Calculated properties

Stillinger-Weber (force field) gives wurtzite zinc monoselenide (No. 186) (at a pressure of 2 GPa) a V/N of 22 Å³/atom. Experiment gives ZnSe (P63mc) at ambient pressure a volume of 22.39 Å³/atom (diffraction).
PET-OMAD-S (machine-learned potential) predicts that NbTa2 (P-3m1) has a V/N of 18 Å³/atom.